Compound & Symmetry & System & Method & Remark & Result & observed \\
\hline
PtCo$_7$ & P$\bar{6}$m2 & - & RPA@PBEsol & doubtful: it includes the strain energy of another functional's geometry & heat of formation -0.06 eV per atom & - \\
YHgPb & P63mc & - & HSE06 & without LO-TO splitting & ω$_{max}$(Γ) 157 cm-1 & - \\
Ba2Ag2ZnO2S2 & I4/mmm & - & M08-HX & - & calculated smallest direct gap 4.655 eV & - \\
Cd$_6$Cu & R$\bar{3}$ & - & PBEsol+SOC & - & DOS near E$_F$ (about ±0.2 eV) 0.292 states/eV per atom & - \\
Pb3Cd2S5 & I4/mmm & +0.75% biaxial strain in the (100) plane & PET-OMat-S (machine-learned potential) & - & mean atomic volume 25.0 Å^3/atom & - \\
Cd2SSe & P3m1 & - & HSE06@PBE & - & calculated E$_g$ 1.51 eV & - \\
ordered SnSe$_{0.25}$S$_{0.75}$ & Pm & - & GW (G0W0 from HSE06) & - & calculated E$_g$ 0.67 eV & SnSe0.25S0.75 (alloy, orthorhombic, Pnma): smallest direct gap 1.2 eV (film, UV-Vis transmission) \\
ordered Ba$_{0.5}$Sr$_{0.5}$Sc$_2$O$_4$ & P$\bar{3}$1m & - & PBEsol & - & mean atomic volume 16.4 Å^3/atom & - \\
NbRu$_3$ & I4/mmm & ε = -3.6% along [001], all other strain components zero & SevenNet-l3i5 (machine-learned potential) & - & E$_{strain}$ 18.48 meV/atom; uniaxial stress (+ tensile, − compressive) -11.38 GPa & - \\
C4H8N2O3 & P21 & - & HSE06+BSE & - & binding energy E$_b$ of the lowest-energy direct exciton 2.913 eV; lowest dipole-allowed exciton energy 5.153 eV; refractive index at λ = 589 nm from the Bethe–Salpeter equation 1.709 & - \\
VNi & P4/mmm & +1% uniaxial strain along [001] & PBEsol & - & calculated E$_g$ 0.00 eV & - \\
Pb$_2$Cu$_2$Dy & I4/mmm, #139 & - & PBEsol & - & magnetic moment per atom 0.91 μB/atom & - \\
ordered Ge$_{0.75}$Sn$_{0.25}$Se$_{0.5}$Te$_{0.5}$ & P4mm & - & PET-OMat-S (machine-learned potential) & without LO-TO splitting & ω$_{max}$(Γ) 184 cm-1 & - \\
V2TiReS8 & Pmm2 & Pmm2 order with 0% unlike pairs & rVV10 & - & mean atomic volume 18.3 Å^3/atom & - \\
CaPdGe & P21/c & - & HSE06 & - & heat of formation -0.86 eV per atom & - \\
CaPbTe$_2$ & P4/mmm & - & WC & - & mean atomic volume 32.6 Å^3/atom & - \\